How well do first-principles methods describe Eu2SiO4 (Pnma)?

Net moment: experiment: 1.71 μB (saturation moment per atom, orthorhombic, powder, 0 K); 1.86 μB (saturation moment per atom, orthorhombic, single crystal, 0 K) | calculated: r²SCAN 2 μB/atom
Volume: experiment: 14.10 Å³/atom (diffraction) | calculated: r²SCAN 13.73 Å³/atom